When rhombohedral Be₄Hf₃C₅ (space group R3̄m) is calculated with isotropic Eliashberg theory in r2SCAN, the isotropic Eliashberg Tc (r2SCAN) is 0.0 K.
We ran r2SCAN meta-GGA on tetragonal BaNa₂O (space group P4/nmm) and found that its ρ is 2.83 g/cc, its ΔE vs. competing phases is 61 meV atom⁻¹, its cohesive energy per atom is 3.08 eV atom⁻¹ and its electronic DOS g(EF) is 0.25 per eV per atom.
When YInO2 (space group R3m) is calculated with HSE06 with spin-orbit coupling where it matters, averaged at 300 K, over all directions, the average hole effective mass (HSE06) is 0.71 m0.
We ran phonons at Γ and the response to a field (r2SCAN+rVV10) on AgHg2AlTe4 (space group I-42m) (temperature: 300, bands: hse06, carriers: holes, doping: 19) and found that its AMSET input static dielectric constant ε0 is 17.2 and its effective polar optical phonon energy ħω_po is 10 meV.
When Ca3Co4Ge4 (space group I-43m) (double counting: fixed, bands: r2scan, kelvin: 600, wavelength: 5000) is calculated with r2SCAN+DMFT at 600 K with a fixed double counting, paramagnetic, from the conductivity under 0.5 eV, the DMFT plasma energy from the partial conductivity sum rule with a cutoff of 0.5 eV is 3.32 eV.
When bixbyite Ga₂O₃ is calculated with HSEsol, the E_form is -2.02 eV atom⁻¹. As measured, Ga2O3 (β, monoclinic, C2/m) has a formation enthalpy of -1089.1 kJ/mol.
We ran r2SCAN+rVV10 on cubic PdSb₄O₆ (space group Fd3̄m) and found that its E_form is -1.31 eV atom⁻¹.
When cubic ThN₂ (space group Pa3̄) is calculated with r2SCAN meta-GGA, the E_form is -1.07 eV atom⁻¹.
We ran r2SCAN meta-GGA on hexagonal AuSrSb (space group P6₃/mmc) and found that its ρ is 7.96 g/cc, its ΔE vs. competing phases is -132 meV atom⁻¹, its cohesive energy per atom is 3.61 eV atom⁻¹ and its electronic DOS g(EF) is 0.03 per eV per atom.
When ZnIn3SnP5 (space group P1) (temperature: 300) is calculated with Boltzmann equation in PET-MAD, on a structure that the potential relaxed and DFT didn't, the MLIP-BTE ⟨κ_lat⟩ at 300 K is 34.09 W/m-K, the lattice contribution to the thermal conductivity at 300 K, maximum over all directions (Boltzmann transport, machine-learnt potential) is 34.85 W/m-K, the lattice contribution to the thermal conductivity at 300 K, minimized over direction (Boltzmann equation, ML interatomic potential) is 33.35 W/m-K, the κph anisotropy ratio (max/min, 300 K, MLFF + BTE) is 1.04, the average isotopically pure lattice thermal conductivity at 300 K (BTE, machine-learning potential) is 35.64 W/m-K and the MLIP-predicted mean relative line width of the phonon modes at 300 K from the Peierls-Boltzmann equation is 0.35 %.
When SiS2 (space group Pmc21) is calculated with r2SCAN+rVV10, the magnetization M is 0.00 μB per atom.
We ran r2SCAN meta-GGA on the (0001) surface of MgTe (space group P-6m2) (remark: perhaps lowered by a distortion) and found that its surface energy γ is 0.01 J m⁻².
We ran a learned potential, Reuss's bound at 300 K, on a structure that the potential relaxed and DFT didn't on orthorhombic CoVHf (space group Imma) and found that its KR (300 K, MLIP) is 162.0 GPa.
We ran r2SCAN meta-GGA on hauerite (MnS₂) (space group Pa3̄) and found that its V/N is 18.5 A^3/atom. Experimentally, it has a volume of 18.76 Å³/atom (diffraction).
We ran r2SCAN meta-GGA on orthorhombic Nb₂ZrGe₆ (space group C222) and found that its G-modulus is 111 GPa and its Young's modulus E is 265 GPa.
We ran r2SCAN+D4 on the (100) surface of (BF3)(SeOF2)(CF4)2 (space group P1) and found that its surface energy γ is 0.07 J m⁻².
When monoclinic Si₂TeS₃ (space group P2₁/c) is calculated with r2SCAN+rVV10, the lattice contribution to the thermal conductivity at 300 K, maximized over direction (Boltzmann equation, r2SCAN functional) is 4.44 W/m-K.
When a (112̄3)-oriented surface of rhombohedral Pt₃B₂ (space group R3̄c) is calculated with r2SCAN meta-GGA, the surface energy γ is 1.42 J m⁻².
We ran HSE06+D3, of the electrons alone, at long wavelengths on PtS2 (space group R-3m) and found that its optical birefringence is 1.149 and its refractive index n is 3.289.
When trigonal SnTi₂Hf₃B₈ (space group P3m1) is calculated with GGA-PBEsol, the ρ is 9.25 g/cc, the ΔE vs. competing phases is 21 meV atom⁻¹ and the electronic DOS g(EF) is 0.15 per eV per atom.
When tetragonal VCrO₂ClF (space group I4/m) is calculated with r2SCAN+U, the E_form is -2.36 eV atom⁻¹.
When trigonal Mg₂AsI₆Br (space group P3̄) is calculated with r2SCAN with independent particles and HSE06's gap, at long wavelengths, the static birefringence Δn (IPA) is 0.130 and the long-wavelength refractive index (IPA) is 1.93.
We ran r2SCAN meta-GGA on CuSi2O5 (space group Pnnm) (temperature: 300) (remark: without scattering by spins) and found that its lattice contribution to the thermal conductivity at 300 K, maximized over direction (Boltzmann equation, r2SCAN functional) is 11.04 W/m-K, its Tr(κL)/3 of the isotopically pure material at 300 K (BTE, r2SCAN functional) is 5.54 W/m-K, its lattice thermal conductivity along the a axis at 300 K from the Boltzmann transport equation with r2SCAN is 1.46 W/m-K, its lattice thermal conductivity along the b axis at 300 K (BTE, r2SCAN) is 3.93 W/m-K and its r2SCAN BTE lattice thermal conductivity along c at 300 K is 11.04 W/m-K.
We ran r2SCAN+rVV10 on Sn3W4S11 (space group P-3) and found that its E_form is -0.73 eV atom⁻¹.